DFT results

[optB88-vdW] CoRh2 (Fm-3m) (remark: doubtful: it includes the strain energy of another functional's geometry): ΔHf = 0.5 eV per atom
[SevenNet-0 (machine-learned potential)] tetragonal Sr3Hf2SnO9 (P4/mmm): atomic volume = 14 A^3/atom
[PET-OMat-S (machine-learned potential)] Ag2TaSbO6 (R-3), +1.8% shear strain between [1-100] and [0001]: energy relative to the unstrained structure = 1.071 meV per atom, σ_shear = 1.301 GPa
[SevenNet-l3i5 (machine-learned potential)] Ca2HfZrO6 (P4/mmm), at 10 GPa: atomic volume = 13 A^3/atom
[r2SCAN meta-GGA] trigonal RuMo2Si6 (P-3m1), at 1.5 GPa: atomic volume = 15 A^3/atom
[GGA-PBEsol] wurtzite mercuric telluride, on the lattice of CdTe: lowest optical phonon frequency at Γ (imaginary shown as negative) = 16.99 cm-1
[PET-OMat-S (machine-learned potential)] rhombohedral Sb10Te3 (R-3m), -1.5% biaxial strain in the (0001) plane: energy relative to the unstrained structure = 2.714 meV per atom, average in-plane normal stress (+ tensile, − compressive) = -0.862 GPa
[r2SCAN meta-GGA] monoclinic ordered InP0.75As0.25 (Pm): bulk modulus = 65 GPa
[r2SCAN meta-GGA] hexagonal Li2Fe3TeO8 (P63mc), +4.5% biaxial strain in the (0001) plane: magnetic moment = 1.0 μB/atom
[GGA-PBE] ordered In0.5Ga0.5S, 2D sheet, -2% biaxial strain in its plane (remark: doubtful): directionally averaged hole effective mass (harmonic mean) = 3.275 m0
[rSCAN] HgSiNP (P3m1): theoretical smallest direct gap = 0.341 eV
[GGA-PBEsol] MnFe2Co3Ni6 (Pmm2): average DOS within approximately ±0.4 eV of the Fermi level = 0.945 states/eV per atom, spin polarisation near the Fermi level = -22.46 %, maximum local spin moment = 2.813 μB
[optB86b-vdW] hexagonal ThV2H2 (P6/mmm), on the lattice of ThCu2H2: average DOS within approximately ±0.2 eV of the Fermi level = 0.980 states/eV per atom
[WC] cubic Rh3O4 (Fd-3m): magnetic moment = 0.0 μB/atom
[GGA-PBEsol] FePt2 (I4/mmm): magnetic moment = 1.2 μB/atom
[PET-OMat-S (machine-learned potential)] hexagonal tungsten mononitride (P63/mmc), -3% biaxial strain in the (0001) plane: atomic volume = 10 A^3/atom [experiment: unstrained WN (P-6m2): volume = 10.23 Å³/atom (diffraction)]
[rSCAN] tetragonal Ca2AlTaO6 (P4/mmm): atomic volume = 12 A^3/atom
[GGA-PBE] delta-molybdenum mononitride (P63mc), -1% uniaxial strain along [0001]: mean ε_trans = 0.320 %
[GGA-PBE] rhombohedral ordered Cd0.5Zn0.5SnO3 (R3), +3.6% shear strain between [0001] and [11-20]: energy relative to the unstrained structure = 1.039 meV per atom, σ_shear = 0.744 GPa
[r2SCAN+D4] orthorhombic In3AlAs3Bi (Amm2): theoretical Eg = 0.0 eV
[GFN1-xTB (tight binding)] 2H-Si0.5Ge0.5: theoretical smallest direct gap = 1.050 eV
[MACE-MPA-0 (machine-learned potential)] Mg4Ni3 (C2/m): ΔHf = -0.1 eV per atom
[SevenNet-l3i5 (machine-learned potential)] rhombohedral ordered SnS1.75Te0.25 (R3m): Voigt–Reuss–Hill shear modulus = 15.93 GPa, isotropic Young's modulus in the Voigt–Reuss–Hill (VRH) scheme = 41.06 GPa, elastic tensor component C11 = 52.42 GPa, elastic tensor component C12 = 19.40 GPa, elastic tensor component C13 = 20.44 GPa, elastic tensor component C33 = 68.38 GPa
[DFT-LDA] HfTa2Si6 (C222): average DOS within approximately ±0.2 eV of the Fermi level = 0.204 states/eV per atom
[DFT-LDA] InGa3SeS3 (P3m1), +1.6% biaxial strain in the (0001) plane, other dimensions held: energy relative to the unstrained structure = 4.530 meV per atom, average in-plane normal stress (+ tensile, − compressive) = 2.006 GPa
[GGA-PBEsol] HfSn2Se6, 2D sheet: VBM depth below vacuum = 5.8 eV
[PBE+D3(BJ)] monoclinic zirconium(IV) iodide (P2/c): atomic volume = 40 A^3/atom
[GGA-PBEsol] trigonal VCo2 (P-3m1): ΔHf = 0.0 eV per atom
[PBE+U] CaCoCrO4 (Pnma): atomic volume = 10 A^3/atom
[MEAM (force field)] 4H-carborundum, started as P63mc: relative energy vs. the P3m1 polymorph = 0.76 meV per atom
[DFT-LDA] GeBi2Se2Te2, sheet (remark: doubtful): VBM depth below vacuum = 6.0 eV
[SevenNet-l3i5 (machine-learned potential)] rock-salt YSb (Fm-3m): Voigt–Reuss–Hill shear modulus = 28.68 GPa, isotropic Young's modulus in the Voigt–Reuss–Hill (VRH) scheme = 74.38 GPa, elastic tensor component C11 = 144.7 GPa, elastic tensor component C12 = 19.18 GPa, elastic tensor component C44 = 15.92 GPa